First-principles data

1. CoNiSi₄(101) surface in P4/mmm, tetragonal, 9.2 Å film: PBEsol WF 5.07 eV
2. B20 CoGe(001) surface, 6.9 Å film: PBE WF 4.22 eV
3. ordered NbAs₀.₅P₀.₅(100) surface in Pmm2, orthorhombic, 5.1 Å film: PBEsol WF 4.55 eV
4. ordered Mg₀.₇₅Cd₀.₂₅, (111)-oriented slab, about 8 Å thick, with Ag for the outermost Cd: revPBE WF 3.35 eV
5. Ru₂PtNi(110) surface in P4mm, tetragonal, 3.8 Å film: PBEsol WF 5.28 eV
6. RuCoNiAl(110) surface in F-43m, cubic, 4.1 Å film: PBEsol WF 4.72 eV
7. Nb₃TiO₈(010) surface in Cmmm, orthorhombic, 10.4 Å film: PW91 WF 4.05 eV
8. Mo₂CoNi(110) surface in Pmmm, orthorhombic, 4.3 Å film: LDA WF 5.23 eV
9. NiCuIn in P3m1, (11-20) surface, 8.4 Å film: LDA WF 4.74 eV
10. ordered Zr₀.₅Ti₀.₅Si₂(110) surface in F222, orthorhombic, 8.6 Å film: PBE WF 3.97 eV
11. ordered Sn₀.₅Ge₀.₅O₂, (010)-oriented slab, about 7 Å thick (on the ordered crystal's own axes), with Se for the outermost O: PBE WF 4.88 eV
12. CoNiB2 in C2/m, (100) surface, 3.6 Å film: PBEsol WF 5.10 eV
13. alpha-Y(10-10) surface, 18.7 Å film: rVV10 WF 3.49 eV; vs experiment: Y (P63/mmc): work function = 3.1 eV (photoelectric measurement)
14. ZrTi2N3 in I4/mmm, (110) surface, 6.5 Å film: PBE WF 2.60 eV
15. AlAs, (001)-oriented slab, about 8 Å thick, with Ga for the outermost Al: LDA WF 4.88 eV
16. Ti₃CN₂(001) surface in Immm, orthorhombic, 4.5 Å film: WC WF 2.93 eV
17. PtNiGeSi in P21/m, (010) surface, 7.1 Å film: LDA WF 5.01 eV
18. TiSb₂(101) surface in I4/mcm, tetragonal, 10.8 Å film: LDA WF 4.56 eV
19. ZrTa₄C₅(100) surface in C2/m, monoclinic, 4.6 Å film: r2SCAN WF 4.51 eV; vs experiment: Ta0.8Zr0.2C (alloy): work function = 4.01 eV (polycrystal, 1800 K, effective work function for A = 120 A/cm2/K2, vacuum hot-pressed, thermionic emission)
20. NbC(110) surface in F-43m, cubic, 8.5 Å film: PBEsol WF 4.01 eV; vs experiment: NbC (Fm-3m): work function = 3.8 eV
21. Si2CGe in R3m, (11-20) surface, 8.3 Å film: revPBE+D3(BJ) WF 4.29 eV
22. Hf₂ZrSe₃Te₃ in Cm, monoclinic, 2D slab, 2 layers: PBE+D3(BJ) WF 4.92 eV
23. SrB6 in Pm-3m, (110) surface, 8.9 Å film: SCAN WF 4.95 eV; vs experiment: SrB6 (Pm-3m): work function = 2.67 eV (thermionic emitter)
24. Si3C in R3m, (11-20) surface, 4.9 Å film: LDA WF 5.24 eV